Calculated properties

PBEsol run on rutile nickelous fluoride, +3% (001) biaxial strain (remark: doubtful) finished: lowest Γ-point phonon frequency excluding acoustic modes (imaginary reported as negative) = 107.3 cm⁻¹
PET-OMat-S (machine-learned potential) run on MnFe2Ni3 in Pmmm, -3.6% biaxial strain in the (100) plane finished: strain energy Es = 27.65 meV atom⁻¹, average in-plane normal stress (+ tensile, − compressive) = -8.821 GPa
PBE run on beta-elemental tin in I4_1/amd finished: ab-plane ρ × λ = 7.909 10⁻¹⁶ Ω m², ρλ figure of merit for c-axis transport = 9.652 10⁻¹⁶ Ω m²
PBE0@PBE run on InGaAlSb3 in Cm finished: calculated E_gap = 1.6 eV
LDA (VWN) run on SnCdS2 in P4/mmm finished: density of states N(E) averaged over approximately EF ± 0.2 eV = 0.188 states/eV per atom
r2SCAN+D3(BJ) run on In2NBr in R3m, cell parameters taken from In2NI finished: calculated E_gap = 0.6 eV
vdW-DF-cx run on InAlNSb in Cm finished: ΔEf = -0.3 eV/atom
MACE-MPA-0 (machine-learned potential) run on TiZr4O10 (titanium zirconium oxide) in I4/mmm finished: ΔEf = -3.3 eV/atom
GFN1-xTB (tight binding) run on W3S4Se2, two-dimensional (2D) nanosheet, biaxial in-plane strain ε = +3% finished: strain energy Es = 21.39 meV atom⁻¹, mean in-plane stress (σxx + σyy)/2 (negative in compression) = 3.582 N/m
PET-MAD-S 1.6 (machine-learned potential) run on YSc4N5 in Immm, -3% biaxial strain in the (100) plane, other dimensions held finished: strain energy Es = 33.99 meV atom⁻¹, average in-plane normal stress (+ tensile, − compressive) = -16.32 GPa
PBEsol run on Pb4S3Se in R-3m, -3% biaxial strain in the (0001) plane finished: V/N = 26 Å³ per atom
PET-OMat-S (machine-learned potential) run on Cu-Cd compound CuCd in Pm-3m, (001) plane strained biaxially by +1.5%, remaining dimensions unchanged finished: lowest Γ-point phonon frequency excluding acoustic modes (imaginary reported as negative) = 141.9 cm⁻¹
PBE run on zinc-blende SiGe, +1.6% (110) biaxial strain (remark: without LO-TO splitting) finished: highest Γ-point phonon frequency = 392 cm⁻¹ [observed: Si0.5Ge0.5 (diamond-type random alloy, Fd-3m): highest zone-centre phonon 490 cm⁻¹ (film, 300 K, Raman scattering)]
PBE run on HfTi3Si3Ge in Pm finished: density of states N(E) averaged over approximately EF ± 0.2 eV = 0.307 states/eV per atom
GW (G0W0@PBE) run on cubic barium zirconium oxide, +2% (111) biaxial strain finished: calculated E_gap = 4.3 eV [observed: unstrained BaZrO3 (cubic perovskite, Pm-3m): band gap 5.3 eV]
Stillinger-Weber (force field) run on Zn4S3Se in P3m1, +2% uniaxial strain along [11-20] finished: strain energy Es = 2.057 meV atom⁻¹, σ_uniaxial (tensile > 0) = 1.683 GPa
PBE run on Sb2AsPO10 in C2, uniaxially strained by +0.75% along [001] finished: distance from arsenic to the furthest atom in its first coordination sphere = 1.720 Å, mean ε_trans = -0.055 %
r2SCAN run on Ag2CuSb (silver copper antimonide) in Pmn2_1 finished: V/N = 18 Å³ per atom
MACE-MPA-0 (machine-learned potential) run on WMo2AlN4 (tungsten molybdenum aluminum nitride) in Cm, +1.5% (001) biaxial strain finished: V/N = 12 Å³ per atom
PBE+D3(BJ) run on K2NaCl3 (potassium sodium chloride) in I4/mmm, -1% (001) biaxial strain finished: electron band mass = 0.44 m_0
PBE run on Ru-Ni-Cu-Al compound Ru3NiCuAl3 in Amm2 finished: density of states N(E) averaged over approximately EF ± 0.2 eV = 0.936 states/eV per atom
MACE-MPA-0 (machine-learned potential) run on InAg7O4 (indium silver oxide) in P2/m finished: ΔEf = -0.2 eV/atom
LDA run on ZnAl2GeO6 in P-6m2, at 3 GPa finished: density of states N(E) averaged over approximately EF ± 0.2 eV = 0.079 states/eV per atom
PBE run on Ge3C in P-3m1 finished: density of states N(E) averaged over approximately EF ± 0.2 eV = 0.119 states/eV per atom
SevenNet-0 (machine-learned potential) run on Mo6C5 (molybdenum carbide) in C2/m, uniaxially strained by +2% along [100] finished: V/N = 11 Å³ per atom
PET-MAD-S 1.6+D3(BJ) (machine-learned potential) run on WMoS4 (tungsten molybdenum sulfide) in P-6m2 finished: V/N = 18 Å³ per atom
PBE run on Pt3Ni5Si4 (platinum nickel silicide) in P3m1 finished: density of states N(E) averaged over approximately EF ± 0.4 eV = 0.421 states/eV per atom
PBEsol run on La2TiVS6 in Fm-3m finished: ΔEf = -1.6 eV/atom
PET-MAD-S 1.6 (machine-learned potential) run on Al2AsPO8 in I-4, (001) plane strained biaxially by +2.4%, remaining dimensions unchanged finished: strain energy Es = 2.865 meV atom⁻¹, average in-plane normal stress (+ tensile, − compressive) = 1.369 GPa
PBEsol run on Sc2PCl3 in P4/mmm, uniaxially strained by +3% along [110] finished: mean ε_trans = -0.647 %
r2SCAN run on MgAl3B8 (magnesium aluminum boride) in Pmmm, +2.4% (001) biaxial strain finished: density of states N(E) averaged over approximately EF ± 0.4 eV = 0.106 states/eV per atom, strain energy Es = 14.92 meV atom⁻¹, average in-plane normal stress (+ tensile, − compressive) = 10.71 GPa
AM05 run on CrPtAs in P-62m finished: total magnetic moment per atom = 1.1 μB per atom